Computed values

r2SCAN+rVV10 predicts that KHoSe2 (space group R-3m) has a mean atomic volume of 28.1 Å^3/atom. r2SCAN+rVV10 gives perovskite TbGaO3 (treated as non-magnetic) a mean atomic volume of 11.0 Å^3/atom. DFT (r2SCAN) predicts that Mg15WSi16O48 (space group Cm, No. 8) has a mean atomic volume of 8.5 Å^3/atom. DFT (r2SCAN) predicts that Ni2In-type MnNiGa has a mean atomic volume of 13.0 Å^3/atom. DFT-PBEsol gives α-PbO2-type GeO2 a mean atomic volume of 9.2 Å^3/atom. When GeO2 (P42/mnm) is measured, the volume is 9.26 Å³/atom (diffraction). DFT (r2SCAN) predicts that Li4UO5 (space group I4/m, No. 87) has a mean atomic volume of 9.9 Å^3/atom. DFT (r2SCAN) gives TiMn2B4 (space group Immm) a mean atomic volume of 8.5 Å^3/atom. DFT (r2SCAN) predicts that Y27CuB53 (space group P-6m2) has a mean atomic volume of 12.3 Å^3/atom. DFT (r2SCAN) predicts that CaNiF5 (space group C2/c, No. 15) has a mean atomic volume of 14.0 Å^3/atom. rev-vdW-DF2 predicts that LiHf3S6 (space group P-3m1, No. 164) has a mean atomic volume of 20.0 Å^3/atom. DFT (r2SCAN) predicts that Ti2Cu (space group I4/mmm, No. 139) has a mean atomic volume of 15.2 Å^3/atom. r2SCANh gives epsilon-Bi2O3 a mean atomic volume of 18.1 Å^3/atom. Experiment gives it a volume of 17.62 Å³/atom (293 K, diffraction). DFT (r2SCAN) gives Co8Al16O (space group R-3m) (no spin) a mean atomic volume of 12.6 Å^3/atom. DFT (r2SCAN) predicts that AlHf15N8 (space group Imm2, No. 44) has a mean atomic volume of 15.2 Å^3/atom. r2SCAN+rVV10 predicts that Cu3PTe4 (space group I-42m, No. 121) has a mean atomic volume of 25.2 Å^3/atom. r2SCAN+rVV10 gives MgZr(BO3)2 (space group R-3, No. 148) a mean atomic volume of 9.8 Å^3/atom. r2SCAN+rVV10 gives MgSb2Se4 (space group C2/m, No. 12) a mean atomic volume of 26.7 Å^3/atom. DFT (r2SCAN) gives ZnMnAl4Se8 (space group P-4, No. 81) a mean atomic volume of 24.7 Å^3/atom. r2SCAN+U+rVV10 predicts that MnMoTeO6 (space group P21212) has a mean atomic volume of 13.3 Å^3/atom. r2SCANh gives LiCu7Ge8O8N8 (space group Cm, No. 8) a mean atomic volume of 12.9 Å^3/atom. DFT (r2SCAN) gives HfTi3Ru4 (space group R-3m) a mean atomic volume of 15.1 Å^3/atom. r2SCAN+rVV10 gives InSiTe3 (space group R-3, No. 148) a mean atomic volume of 31.3 Å^3/atom. DFT (r2SCAN) predicts that Sc2ZrN3 (space group C2/m, No. 12) has a mean atomic volume of 11.6 Å^3/atom. DFT (r2SCAN) gives AgHgO2 (space group P-1) a mean atomic volume of 15.2 Å^3/atom.